Calculations on carbon dioxide (CO2) (space group No. 167) (under 1 GPa) with HSE06+D3 (remark: without LO-TO splitting) yield a maximum zone-center phonon frequency (no LO-TO splitting) of 2477 1/cm. In the lab, CO2 (alpha-CO2 (cubic), Pa-3) shows a highest zone-centre phonon of 2344 cm⁻¹ (film, 65 K, infrared transmission spectroscopy).

Calculations on rhombohedral UCdO4 (+3% isotropic strain within the (0001) plane) with r2SCAN (remark: without LO-TO splitting) yield a maximum zone-center phonon frequency (no LO-TO splitting) of 675 1/cm.

Calculations on Sc2FeCo (space group P4/mmm) with MACE-MPA-0 (machine-learned potential) (remark: without LO-TO splitting) yield a maximum zone-center phonon frequency (no LO-TO splitting) of 221 1/cm.

Calculations on MoPt5 (space group No. 189) with EAM (force field) (remark: without LO-TO splitting) yield a maximum zone-center phonon frequency (no LO-TO splitting) of 170 1/cm.

Calculations on CaAgPb2 (space group No. 129) with HSE12 (remark: without LO-TO splitting) yield a maximum zone-center phonon frequency (no LO-TO splitting) of 168 1/cm.

With PET-MAD-S 1.6 (machine-learned potential), we obtain for β-BaCu2S2 (+1.5% [110] uniaxial strain) (remark: without LO-TO splitting) a maximum zone-center phonon frequency (no LO-TO splitting) of 295 1/cm.

Calculations on C3F6 (space group No. 2) (under 4 GPa) with HSE06+D3(BJ) (remark: without LO-TO splitting) yield a maximum zone-center phonon frequency (no LO-TO splitting) of 1880 1/cm.

Calculations on MoRh2Al5 (space group No. 8) with PET-OMAD-S (machine-learned potential) (remark: without LO-TO splitting) yield a maximum zone-center phonon frequency (no LO-TO splitting) of 412 1/cm.